PET-OMat-S (machine-learned potential) predicts that monoclinic CdHgZnTe3 [Cm] has a compression modulus of 36 GPa. PET-OMat-S (machine-learned potential) gives Na3NbSe4 [I-43m] a volume per atom of 27 Å³ per atom. PET-OMat-S (machine-learned potential) predicts that tetragonal HfZr2Au [P4/mmm] (remark: without LO-TO splitting) has a maximum zone-center phonon frequency (no LO-TO splitting) of 173 cm⁻¹. PET-OMat-S+D3(BJ) (machine-learned potential) gives tetragonal LiCd2AlS4 [I-42m] a lowest Γ-point phonon frequency excluding acoustic modes (imaginary reported as negative) of 66.27 cm⁻¹. PET-OMat-S (machine-learned potential) predicts that monoclinic RhTeS2 [C2/m] (biaxial ε_∥ = +0.8%, (001) plane) has a volume per atom of 22 Å³ per atom. PBEsol predicts that half-Heusler ScAuSn [F-43m] (under an applied pressure of 1.5 GPa) has a cell length a of 6.384 Å, a crystal density of 9.205 g/cm³, a mean nearest-neighbour (NN) spacing of 2.764 Å, a d_min(Au–first shell) of 2.764 Å, a longest Au bond length in the first coordination shell of 2.764 Å and a volume strain ε_V of -1.388 %. When ScAuSn (F-43m) at ambient pressure is measured, a = 6.419 Å (X-ray diffraction). LDA gives monoclinic PtPdS4 [P21/c] (remark: doubtful: the gap is so narrow that the bands may be crossed or inverted) a computed E_g^dir of 0.977 eV. HSE06 predicts that CoIr3Sb4Te4 [R3] (+2.4% biaxial strain in the (0001) plane) (remark: without LO-TO splitting) has a maximum zone-center phonon frequency (no LO-TO splitting) of 234 cm⁻¹. PBEsol gives rhombohedral K2FCl [R-3m] a static ε_r of 6. PBEsol predicts that orthorhombic Pt5Cu [Cmmm] (remark: without LO-TO splitting) has a maximum zone-center phonon frequency (no LO-TO splitting) of 203 cm⁻¹. AM05 gives SnGeAs2 [I-42d] a ΔH_f of 0.1 eV/atom. PBEsol predicts that orthorhombic Ni9FeSn2 [Immm] has a N(E) within ~0.4 eV of E_F of 1.109 states/eV per atom, a spin polarization P close to the Fermi level of -20.54 %, an isotropic shear modulus μ (Hill approximation) of 72.16 GPa, a Hill Young's modulus E_H of 192.8 GPa, a highest Gamma-point phonon wavenumber of the calculated cell of 273.9 cm⁻¹ and a max. atomic spin moment m_s of 2.820 μB. r2SCAN gives Y2O2Te [I4/mmm] (at 5 GPa) (remark: without LO-TO splitting) a maximum zone-center phonon frequency (no LO-TO splitting) of 544 cm⁻¹. PBEsol gives TaP [I41md] (-1.6% biaxial strain in the (001) plane) (remark: without LO-TO splitting) a maximum zone-center phonon frequency (no LO-TO splitting) of 414 cm⁻¹. Experiment gives unstrained TaP (non-centrosymmetric body-centred tetragonal (NbAs type), I41md) a highest zone-centre phonon of 410.9 cm⁻¹ (single crystal, 300 K, polarized micro-Raman). r2SCAN+D3(BJ) gives ZrSe2I2 [C2/m] (+2% biaxial strain in the (001) plane) an E_strain of 5.453 meV atom⁻¹ and a mean in-plane normal stress in the tension-positive convention of 1.300 GPa. r2SCAN predicts that orthorhombic CaNiC2 [Amm2] has a N(E) within ~0.2 eV of E_F of 0.113 states/eV per atom. mBEEF gives tetragonal CaPdGeSi2 [I4mm] a volume per atom of 18 Å³ per atom. r2SCAN predicts that triclinic scandium dioxide [P-1] (+3% [001] uniaxial strain) has a N(E) within ~0.2 eV of E_F of 0.307 states/eV per atom, an E_strain of 4.097 meV atom⁻¹ and a stress along the uniaxial loading direction (positive for tension) of 3.966 GPa. HSE06 gives orthorhombic V3GeS8 [Immm] a computed bandgap energy of 0.0 eV. PBEsol predicts that Sc2Cu2GeSn [P3m1] (remark: doubtful) has a phonon-limited basal-plane resistivity at 300 K of 16.99 μΩ cm, a c-axis resistivity due to electron-phonon scattering at 300 K of 49.20 μΩ cm, a λ of 0.077 and an electronic mean free path at T = 300 K of 24.44 nm. r2SCAN gives In2AlN2P [P3m1] a N(E) within ~0.4 eV of E_F of 0.050 states/eV per atom. GW (G0W0 from r2SCAN) gives Zn8SeTe7 [P-4m2] a computed E_g^dir of 2.211 eV. HSE06 predicts that monoclinic Pd2InF8 [C2/m] (-0.5% [010] uniaxial strain) has a N(E) within ~0.4 eV of E_F of 0.114 states/eV per atom, an E_strain of 0.141 meV atom⁻¹ and a stress along the uniaxial loading direction (positive for tension) of -0.619 GPa. HSE06 predicts that La2SbO2 [I4/mmm] has a volume per atom of 23 Å³ per atom. LDA predicts that H3OBr [R3m] (remark: doubtful: it relaxed to a cell whose proportions differ from the given one's by over 8%) has a ΔH_f of -1.1 eV/atom. PET-OMat-S (machine-learned potential) predicts that tetragonal Ti3Ni2In [P4/mmm] has a volume per atom of 16 Å³ per atom. MACE-MPA-0 (machine-learned potential) gives tetragonal ordered Ba2LaAl0.5In0.5O [I4/mmm] an isotropic shear modulus μ (Hill approximation) of 19.55 GPa, a Hill Young's modulus E_H of 50.13 GPa, a second-order elastic constant C11 of 50.02 GPa, a second-order elastic constant C12 of 27.16 GPa, a second-order elastic constant C13 of 33.22 GPa and a second-order elastic constant C33 of 62.55 GPa. r2SCAN gives In2GaAlP3Sb [Cm] a volume per atom of 25 Å³ per atom. optPBE-vdW gives cubic MgHfPtZn [F-43m] (under an applied pressure of 15 GPa) a N(E) within ~0.2 eV of E_F of 0.424 states/eV per atom and a ⟨v_F⟩ of 4.219 10⁵ m/s. MACE-MPA-0 (machine-learned potential) gives monoclinic Ca3Ga2P4 [C2/c] a ΔH_f of -0.9 eV/atom. PBEsol predicts that MoPt2 [Immm] (+0.8% biaxial strain in the (100) plane) has a lowest Γ-point phonon frequency excluding acoustic modes (imaginary reported as negative) of 107.6 cm⁻¹. PET-MAD-S 1.6 (machine-learned potential) gives anatase titanium(IV) oxide (biaxial ε_∥ = -2%, (100) plane) an average κ_L at 300 K of 8.660 W/(m K), a basal-plane (⊥ c) lattice thermal conductivity at T = 300 K of 10.50 W/(m K), a c-axis κ_lat at 300 K of 4.975 W/(m K) and an orientation-averaged phonon thermal conductivity at 300 K for isotopically pure material of 8.684 W/(m K). When TiO2 (I41/amd) is measured, the thermal conductivity is 13.9 W/(m K) (film, 345 nm, in the basal plane, 295 K, beam-offset time-domain thermoreflectance) and the thermal conductivity is 4.3 W/(m K) (film, 345 nm, along c, 295 K, time-domain thermoreflectance). When TiO2 (anatase, I41/amd) is measured, the thermal conductivity is 5.7 W/(m K) (300 nm polycrystalline sputtered film, through-thickness, electrical conductivity below 3 S/m, pulsed light heating thermoreflectance).